Task: estimate the PBEsol result for beta-FeSi2 (-1% (010) biaxial strain).
Answer: reciprocal of the direction-averaged inverse hole effective mass 0.259 m_0, total energy per atom referenced to zero strain 3.097 meV per atom and average of the two in-plane principal stresses (tension taken as positive) -4.147 GPa
Measurements on unstrained FeSi2 (Cmce) find a hole mass of 0.9 m_e (multi-band fit to Udono's measured conductivity).

Q: What does MN15-L give for N in #194 (remark: doubtful)?
A: The reciprocal of the direction-averaged inverse hole effective mass is 3.380 m_0.

Q: What does TASK give for naphthalene (C10H8) (1.5 GPa)?
A: The reciprocal of the direction-averaged inverse hole effective mass is 2.469 m_0.

Task: estimate the MS2 result for RbLaO2 in #166.
Answer: reciprocal of the direction-averaged inverse hole effective mass 1.278 m_0

Q: What does LDA give for I3F in #36?
A: The reciprocal of the direction-averaged inverse hole effective mass is 2.253 m_0.

Q: What does vdW-DF3-opt2 give for Cd4SSeTe2 in #121?
A: The reciprocal of the direction-averaged inverse hole effective mass is 0.108 m_0.

Task: estimate the PBEsol+D3(BJ)-ATM result for LaBi2O4Cl in #123 (+1% (001) biaxial strain) (remark: doubtful).
Answer: reciprocal of the direction-averaged inverse hole effective mass 1.548 m_0

Q: What does LDA give for Ga5AlP3As3 in #156?
A: The reciprocal of the direction-averaged inverse hole effective mass is 0.157 m_0.